DFT results

Zr₄SiC₂Sb in P6̄m2; r2SCAN; cell volume per atom 17.1 Å³ per atom
Sc2RhZn in P4/mmm; r2SCAN; cell volume per atom 17.5 Å³ per atom
RhCu in R-3m; BEEF-vdW; cell volume per atom 13.5 Å³ per atom
Sr₂CaO₃ in P3̄m1, biaxially strained by -0.5% in the (0001) plane; r2SCAN; cell volume per atom 16.0 Å³ per atom
InAlN₂ in Pmn2₁, under uniaxial strain of +0.8% in the [010] direction; PET-MAD-S 1.6 (machine-learned potential); cell volume per atom 12.8 Å³ per atom
RaSr₂Se₃ in P3̄m1, biaxially strained by -1% in the (112̄0) plane; PBEsol; cell volume per atom 32.1 Å³ per atom
LaZr2Ir2 in I4/mmm, at 1 GPa; mBEEF; cell volume per atom 22.1 Å³ per atom
MgSO₄ in Cmcm, pressurized to 5 GPa; PET-OMAD-S (machine-learned potential); cell volume per atom 10.4 Å³ per atom [measured: MgSO4 (Cmcm) at ambient pressure: volume 11.03 Å³/atom (300 K, diffraction)]
In₂AlGaO₄ in C2; r2SCAN; cell volume per atom 16.5 Å³ per atom
TiSi in P4/mmm; r2SCAN; cell volume per atom 14.3 Å³ per atom
NbRuSi in I4mm; r2SCAN; cell volume per atom 14.4 Å³ per atom
delafossite AgAlO₂ in R3̄m, biaxially strained by -0.75% in the (101̄0) plane; PET-MAD-S 1.6 (machine-learned potential); cell volume per atom 10.9 Å³ per atom [measured: unstrained AgAlO2 (P63/mmc): volume 11.09 Å³/atom (diffraction)]
Co₄GaAlSn₂ in Pmmm; MACE-MPA-0 (machine-learned potential); cell volume per atom 13.4 Å³ per atom
LiPd₂Au₉ in P3̄m1; OFR2; cell volume per atom 16.3 Å³ per atom
FeSi in Pm-3m, at 6 GPa; HSE06; cell volume per atom 9.8 Å³ per atom
Ag₂InAuSn₂ in P4̄m2; BEEF-vdW; cell volume per atom 25.4 Å³ per atom
TaNO in I4₁md; PBEsol; cell volume per atom 13.0 Å³ per atom [measured: TaNO (P21/c): volume 10.76 Å³/atom (diffraction)]
BaCaGe₄Se₁₀ in P1; r2SCAN; cell volume per atom 28.1 Å³ per atom
Ba₃Mg₃AsP₂H₃ in R3; TM; cell volume per atom 20.8 Å³ per atom
Hf₂Mo in Cmcm, under uniaxial strain of -1% in the [010] direction; PBEsol; cell volume per atom 19.1 Å³ per atom
chalcopyrite ZnGeAs2 in I-42d, +1.2% biaxial strain in the (110) plane; PET-OMat-S (machine-learned potential); cell volume per atom 24.0 Å³ per atom [measured: unstrained ZnGeAs2 (I-42d): volume 22.40 Å³/atom (diffraction)]
scheelite-type BaWO₄ in I4₁/a, pressurized to 3 GPa; PBEsol; cell volume per atom 15.7 Å³ per atom
ZrPd₃Au₂ in Cmmm; EAM (force field); cell volume per atom 17.1 Å³ per atom
In₄As₃P in Cm; LDA; cell volume per atom 26.9 Å³ per atom